Crystal  Space group  Case  Functional  Result  measured
AlTi4N5  I4/mmm  -  r²SCAN  G 193 GPa; tensile modulus 474 GPa  -
Cs2Se2S  No. 31  -  r²SCAN  density 4.05 g/cc; E_hull (compound itself excluded from the hull) 0 meV/atom; cohesive energy of the solid 2.87 eV/atom  -
TiIn2Cu2S4  No. 132  -  MPB, on r2SCAN+rVV10 with the gap of HSE06  minimum pitch between two waveguides at 1310 nm 1015 nm  -
HfZrCoIrSb2  P3m1  temperature: 300  Boltzmann equation in PET-MAD, on a structure that the potential relaxed and DFT didn't  relative coherence contribution to the lattice thermal conductivity at 300 K (BTE, machine-learned potential) 2.71 %; relative weight of the four-phonon channel in the scattering of phonons that carry heat, from MLIP-based Boltzmann transport at 300 K 3.7 %; phonon MFP at 50% of cumulative κL at 300 K from the Boltzmann transport equation with an MLIP 44.1 nm; lattice contribution to the a-axis thermal conductivity at 300 K (MLFF + BTE) 9.11 W/m-K; κ_lat along the b axis at 300 K from the phonon Boltzmann equation with a machine-learned potential 9.11 W/m-K; κph ∥ c (300 K, BTE, ML potential) 6.39 W/m-K  -
Ga2Ca  No. 191  -  GGA-PBEsol  compression modulus 41 GPa  -
TiHfTe  No. 129  -  r2SCAN+D4  V/N 23.4 Å^3/atom  -
zincblende SnSi  -  carriers: holes  PBEsol, with HSE06's band energies  hole mobility along the highest-mobility axis (full matrix elements) 1700 cm2/V·s; hole mobility weighted by the density-of-states effective mass to the power 3/2 510 cm2/V·s; momentum relaxation time τm for holes 290 fs; magnitude of the Seebeck coefficient at a hole concentration of 10¹⁸ cm⁻³ in that model 330 μV K⁻¹; acoustic-phonon contribution to the hole resistivity, to the nearest 5% 50 %; m*_DOS,h (HSE06 bands) 0.45 m0  -
Co2MgO4  No. 74  -  HSE  calculated bandgap energy 2.53 eV  -
Ga2Fe9Ge3Te8  No. 187  -  r2SCAN+DMFT at 600 K with no U on the anions and a fixed double counting  DMFT-calculated visible light transmission (VLT) through a 10 nm metal layer 41 %; paramagnetic gap from the DMFT optics calculation 0.0 eV; conductivity spectral weight from 0 to 0.5 eV in DMFT, normalised to its band-theory value 69 %; DMFT absorption coefficient at 5000 nm 16.3 per μm; DMFT reflectance at 5000 nm 71 %; solar absorptance αs of a planar surface (DMFT) 58 %  -
Sn2Zn3P4Te  No. 22  (103) face  r2SCAN+rVV10  surface energy γ 0.84 J m⁻²  -
Al7Fe3N10  No. 160  -  r²SCAN  compression modulus 197 GPa  -
CdTe  -  temperature: 300  GGA-PBEsol  κL along the c axis at 300 K from the phonon BTE with PBEsol 6.02 W/m-K  thermal conductivity 7.5 W/(m K) (300 K)
UNbO5  P21/c  -  r²SCAN  calculated bandgap energy 1.32 eV  -
Sn2Ag3Ge3P6  No. 217  temperature: 900, bands: hse06, carriers: electrons, doping: 19  AMSET without the carriers' screening of phonons (r2SCAN's bands fitted to HSE06's, with spin-orbit coupling)  thermoelectric power from AMSET for 10¹⁹ electrons/cm³ at 900 K -267 μV K⁻¹  -
ZnTe2  No. 205  -  r2SCAN+rVV10  compression modulus 53 GPa  -
TiCl2  No. 194  -  HSE06+D3  total magnetic moment per atom 0.00 μB/atom  -